## W3N8 in Cmmm
PBE results
V/N: 12.3 Å³ per atom

## Na2CaSnO4 in C2/m, (010) plane strained biaxially by -1.6%
LDA results
V/N: 11.9 Å³ per atom

## Hg2AsI in R3m, (0001) plane strained biaxially by -1.6%
PBEsol results
V/N: 32.7 Å³ per atom

## Li2PbNSb in P4/mmm
PET-OMAD-S (machine-learned potential) results
V/N: 17.8 Å³ per atom

## SiO2 in C2, -2% biaxial strain in the (001) plane
PBE results
V/N: 17.1 Å³ per atom
expt.: unstrained SiO2 (P3221): volume 12.56 Å³/atom (diffraction)

## Y2CoGa8 in P4/mmm, uniaxial strain ∥ [001]: +2%
r2SCAN results
V/N: 17.9 Å³ per atom

## Sc2InGaAl2N6 in C2, C2 order with 71% unlike pairs
PBEsol results
V/N: 10.3 Å³ per atom

## maldonite (Au2Bi)
PBEsol results
V/N: 21.1 Å³ per atom
expt.: volume 20.87 Å³/atom (diffraction)

## In4As3P in P-43m
PET-OMat-S (machine-learned potential) results
V/N: 28.8 Å³ per atom

## Ta2Nb4Se15 in Cm
SevenNet-l3i5 (machine-learned potential) results
V/N: 27.3 Å³ per atom

## TiTaAl2 in Pmmm, at 6 GPa
PBEsol results
V/N: 15.4 Å³ per atom

## TaSbO5 in P1, P1-ordered, unlike-pair fraction 67%
PBEsol results
V/N: 13.8 Å³ per atom